Simulation summary

Calculations on tetragonal LiLaSb₂ in P4/nmm (biaxial ε∥ = -2.25%, (001) plane) with DFT-PBEsol (remark: doubtful) yield a density of states within about 0.2 eV of the Fermi level of 0.148 states/eV per atom.
Calculations on monoclinic Hg₅ZnS₅Se in P2 with DFT-PBEsol yield an energy of formation of -0.3 eV per atom.
Calculations on cubic strontium titanate in Pm-3m with DFT-PBEsol yield a lowest optical phonon at the zone centre (negative if imaginary) of -62.97 cm⁻¹.
Calculations on Co2PtPdNi4 in Pmmm with DFT-PBE yield a volume of 12 Å³ per atom.
With MACE-MPA-0 (machine-learned potential), we obtain for SnGe in Imm2 (+2% uniaxial strain along [010], other dimensions held) an energy relative to the unstrained cell of 2.326 meV/atom and a uniaxial stress, positive in tension of 1.235 GPa.
Calculations on trigonal SnSi₅C₆ in P3m1 (-3.6% (10-10) biaxial strain, out-of-plane dimension fixed) with HSE03 yield a calculated smallest direct gap of 3.014 eV.
Calculations on rhombohedral Ge₂Si₃ in R3m (biaxial ε∥ = -2.4%, (0001) plane) with GFN1-xTB (tight binding) yield a volume of 22 Å³ per atom.
Calculations on hexagonal ZrTiN₂ in P-6m2 (starting from the P3m1 structure) with DFT (r2SCAN) yield a volume of 11 Å³ per atom.
Calculations on orthorhombic In₃Al₂P₂Sb₃ in Imm2 with r2SCAN0 yield a calculated smallest direct gap of 1.673 eV.
Experimentally, AlAs (F-43m) has a longitudinal speed of sound of 5.7 km/s (approximate, derived from GaAs/AlAs superlattice line frequencies with elastic model, along growth axis, Raman folded acoustic phonons). Experimentally, AlAs (sphalerite, F-43m) has a microindentation hardness of 5 GPa (50 g load) and a Debye temperature of 417 K. With GFN1-xTB (tight binding), we obtain for cubic aluminum arsenide in Pa-3 a Vickers hardness (empirical estimate) of 5.354 GPa, a longitudinal speed of sound in a polycrystal of 5.118 km/s, a transverse speed of sound in a polycrystal of 2.850 km/s and an elastic Debye temperature of 351.8 K.
Calculations on cubic Nd₃Y₅Fe₂Zn₂ in F-43m with DFT-PBE yield a lattice constant a of 13.41 Å.
Calculations on monoclinic Hf₂ZrTiN₄ in Cm (biaxial ε∥ = +3%, (001) plane) with DFT (LDA) yield a lattice constant a of 10.66 Å, a lattice constant b of 3.221 Å, a lattice constant c of 5.312 Å, a density of 10.19 g/cm³, a mean distance to the nearest neighbour of 2.178 Å and a shortest distance from Hf to its first shell of neighbours of 2.180 Å.
Calculations on a sheet of MnTiCl6 with DFT-PBE yield an ionization potential of 6.3 eV.
Calculations on shandite-type Pd₃Pb₂S₂ (uniaxial [11-20] strain of -1%) with PET-MAD-S 1.6 (machine-learned potential) yield a volume of 21 Å³ per atom.
With PET-OMat-S (machine-learned potential), we obtain for hexagonal Nb₄VC₂N₃ in P-6m2 a volume of 11 Å³ per atom.
Calculations on Al in Im-3m with MACE-MPA-0 (machine-learned potential) yield an energy relative to the fcc structure of 87.38 meV/atom.
Calculations on theta-TaN in P-6m2 (+1.5% biaxial strain in the (0001) plane, other dimensions held) with DFT-PBEsol yield a mean distance to the nearest neighbour of 2.237 Å, a shortest distance from N to its first shell of neighbours of 2.237 Å and a longest distance from N to its first shell of neighbours of 2.237 Å.
Calculations on trigonal Ga₈Se₅S₃ in P3m1 with PBE+D3(BJ) yield a lowest optical phonon at the zone centre (negative if imaginary) of 13.95 cm⁻¹.
With DFT-PBE, we obtain for orthorhombic PtNiS₂ in Pmmm (biaxial ε∥ = -1.5%, (001) plane) (remark: doubtful) a mean Fermi velocity of 2.671 10⁵ m/s.
With LAK, we obtain for monoclinic Zn₂SeTe in Pm (44% unlike-species pairs, Pm ordering) (remark: doubtful: it includes the strain energy of another functional's geometry) an energy of formation of -0.7 eV per atom.
Measurements on unstrained LaAlO3 (pseudocubic perovskite, R-3c) find a density of 6.51 g/cm³ (single crystal, 298 K). With DFT-PBEsol, we obtain for cubic LaAlO3 in Pm-3m (+3% uniaxial strain along [110]) a density of 6.508 g/cm³, a mean distance to the nearest neighbour of 2.044 Å, a shortest distance from La to its first shell of neighbours of 2.659 Å, a longest distance from La to its first shell of neighbours of 2.747 Å and a mean transverse strain of -0.608 %.
Measurements on InN (P63mc) find a Knoop hardness of 1140 kgf/mm² (wurtzite) and a Debye temperature of 660 K (298 K). Measurements on InN (P63mc) find a C44 of 55 GPa (film, grazing-incidence inelastic x-ray scattering). Calculations on wurtzite indium nitride with DFT-PBE yield an elastic constant C44 of 46.84 GPa, a Poisson's ratio (Hill average) of 0.309, a Vickers hardness (empirical estimate) of 8.002 GPa, a longitudinal speed of sound in a polycrystal of 5.372 km/s, a transverse speed of sound in a polycrystal of 2.824 km/s and an elastic Debye temperature of 372.4 K.
Calculations on monoclinic B₅AlN₃Sb₃ in Pm with DFT-PBE yield a volume of 15 Å³ per atom.
With r2SCAN+D3(BJ)-ATM, we obtain for trigonal Sc₃B₅N₈ in P3m1 a density of states within about 0.4 eV of the Fermi level of 0.255 states/eV per atom.